Calculated properties

monoclinic NaCo2O4 in P21/m by r²SCAN+U => largest atomic moment 1.05 μB, magnetisation 0.00 T, lead of parallel spins over the best other order -18 meV per magnetic atom; vs experiment: Na0.5CoO2 (alloy, Pmmn): ordered moment 0.34 μB (for Co, Co1 site (larger moment), low temperature, neutron diffraction)
MnFeO2 in C2/m by r²SCAN+U => largest atomic moment 4.23 μB, magnetisation 0.00 T, lead of parallel spins over the best other order -69 meV per magnetic atom
orthorhombic Cs2Co2O5 in Cmc21 by r²SCAN+U => largest atomic moment 2.77 μB, magnetisation 0.00 T, lead of parallel spins over the best other order -446 meV per magnetic atom
triclinic CeU2O6 in P-1 by r²SCAN+U (remark: the magnetic order is undecided) => largest atomic moment 1.68 μB, magnetisation 0.00 T, lead of parallel spins over the best other order 0.0 meV per magnetic atom
TlMn2CrO6 in P-1 by r²SCAN+rVV10 => largest atomic moment 2.51 μB, magnetisation 0.00 T, lead of parallel spins over the best other order -6 meV per magnetic atom
alpha-FeSO4 by PBE => largest atomic moment 3.31 μB, magnetisation 0.00 T, lead of parallel spins over the best other order -17 meV per magnetic atom; vs experiment: ordered moment 4.1 μB (orthorhombic, for Fe, 4.2 K)
CaFe11O16 in C222 by r²SCAN+U => largest atomic moment 3.99 μB, magnetisation 1.03 T, lead of parallel spins over the best other order -78 meV per magnetic atom
tetragonal V3Fe2SiC3 in P4/mmm by r²SCAN => largest atomic moment 1.63 μB, magnetisation 0.00 T, size of the spin polarisation at Fermi level 0.0 %, lead of parallel spins over the best other order -48.4 meV per magnetic atom
monoclinic Cu5Fe2Cr3O10 in C2/m by r²SCAN+U => largest atomic moment 3.98 μB, magnetisation 0.00 T, lead of parallel spins over the best other order -17 meV per magnetic atom
orthorhombic ZrMnP in Pnma by r²SCAN (remark: the magnetic order is undecided) => largest atomic moment 2.49 μB, magnetisation 0.55 T, size of the spin polarisation at Fermi level 29 %, lead of parallel spins over the best other order 3 meV per magnetic atom; vs experiment: saturation moment per atom 0.6333 μB (orthorhombic TiNiSi-type, single crystal, 50 K, magnetometry)
trigonal RbMn2AlO6 in P-31c by r²SCAN+rVV10 (remark: the magnetic order is undecided) => largest atomic moment 2.54 μB, magnetisation 0.50 T, lead of parallel spins over the best other order 0.0 meV per magnetic atom
Mn2SnS4 in I-42m by PBEsol => largest atomic moment 3.61 μB, magnetisation 0.00 T, lead of parallel spins over the best other order -290 meV per magnetic atom